{"formula": "GaAl2N3", "sg": "P3m1, No. 156", "xc": "rSCAN", "calculated direct band gap [eV]": 3.572, "measured": "GaAl2N3 (alloy, P63mc): band gap 4.87 eV (film, optical transmittance and reflectance)"}
{"formula": "Li2ZrN2", "sg": "P-3m1", "case": "+2% uniaxial strain along [11-20], other dimensions held", "xc": "HSE06@PBE", "calculated direct band gap [eV]": 3.741}
{"formula": "zinc-blende ZnSe", "sg": "F-43m", "case": "at 4 GPa", "xc": "HSE06@PBE", "calculated direct band gap [eV]": 2.661, "measured": "ZnSe (F-43m) at ambient pressure: band gap 2.82 eV"}
{"formula": "Mg3Sb2", "sg": "P-3m1", "xc": "GW (G₀W₀@PBE)", "calculated direct band gap [eV]": 1.675}
{"formula": "AlBNP", "sg": "R3m, No. 160", "xc": "DFT (PBEsol)", "calculated direct band gap [eV]": 1.557}
{"formula": "GaB2N2P", "sg": "I-4m2, No. 119", "xc": "DFT (PBE)", "calculated direct band gap [eV]": 0.958}
{"formula": "antiperovskite Na3OCl", "case": "+1.5% biaxial strain in the (001) plane", "xc": "HSE06@PBE", "calculated direct band gap [eV]": 3.630}
{"formula": "InAl2As2Sb", "sg": "I-4m2, No. 119", "xc": "PBE0@PBE", "calculated direct band gap [eV]": 2.014}
{"formula": "wurtzite AlN", "case": "+2.4% biaxial strain in the (0001) plane", "xc": "HSE06 hybrid DFT", "calculated direct band gap [eV]": 4.971, "measured": "unstrained AlN (wurtzite, P63mc): band gap 6.23 eV"}
{"formula": "rock-salt CsF", "sg": "Fm-3m", "xc": "r2SCAN meta-GGA", "calculated direct band gap [eV]": 6.215}
{"formula": "cubic ZnS", "xc": "HSE06 hybrid DFT", "calculated direct band gap [eV]": 3.476, "measured": "band gap 3.6 eV (sphalerite, at Γ)"}
{"formula": "Al2BP3", "sg": "I-4m2, No. 119", "case": "+1% uniaxial strain along [100], other dimensions held", "xc": "HSE06 hybrid DFT", "calculated direct band gap [eV]": 1.736}